Computed values

| Crystal | Symmetry | System | Functional | Remark | Calculated energy band gap [eV] | observed |
|---|---|---|---|---|---|---|
| In2AlSb3 | Cmc2_1 | - | DFT-HSE06 | - | 0.9 | - |
| lithium hydroselenide | Ama2 | - | DFT-HSE06 | - | 3.7 | - |
| BaB2PbO6 | R-3 | - | DFT-r2SCAN | - | 2.5 | - |
| HgYOSe | C2 | constrained to the HgBiOSe lattice | DFT-r2SCAN | doubtful | 1.8 | - |
| Au3Cu2 | C2/m | - | DFT-HSE06 | - | 0.0 | - |
| MoPt2 | Immm | - | DFT-HSE06 | - | 0.0 | - |
| Y3ScO6 | R-3 | - | DFT-HSE06 | - | 6.2 | - |
| CaMg5As4 | P-3m1 | - | DFT-PBEsol | - | 0.9 | - |
| LaPtSn | P-6m2 | - | WC | - | 0.0 | - |
| NbW3RuC5 | P3m1 | - | DFT-PBEsol | - | 0.0 | - |
| LiTiRhPb | F-43m | -0.5% uniaxial strain along [001] | DD-RSH-CAM | - | 1.2 | - |
| TaRu5Si4 | P4/mmm | biaxial ε∥ = -1.5%, (110) plane | r2SCAN+SOC | - | 0.0 | - |
| Sc3InN4 | I4/mmm | at 6 GPa | HLE17 | - | 1.1 | - |
| ZrRuRhZn | Pmmm | - | DFT-HSE06 | - | 0.0 | - |
| Nb2AlSiGe | Imm2 | - | BLYP | doubtful: it relaxed to a cell whose proportions differ from the given one's by over 8% | 0.0 | - |
| Be4S3O | Amm2 | - | M08-HX | - | 5.9 | - |
| ZrSnO4 | Cmmm | superlattice period 1 + 1 | evGW0@r2SCAN | - | 4.3 | - |
| PtNiSi | P3m1 | +3.6% uniaxial strain along [1-100], other dimensions held | HSEsol | - | 0.0 | unstrained PtNiSi (P-62m): band gap = 0 eV (metallic, no gap) |
| Ba2MgSe2Cl2 | I4/mmm | on the lattice of Ba2MgS2Cl2 | DFT-HSE06 | - | 2.6 | - |
| Cs2OsO2F4 | C2/m | uniaxially strained by -2.4% along [001] | TPSS | - | 1.4 | - |
| HfSn2O6 | R-3 | at 2 GPa | DD-r2SCANH | - | 5.3 | - |
| Na3Ba2CaP2Sb | Amm2 | - | HISS | - | 1.8 | - |
| C2BiO3 | C2/m | - | HSE06+D3 | - | 3.6 | - |
| BaPtSO6 | P312 | - | DFT-HSE06 | - | 3.8 | - |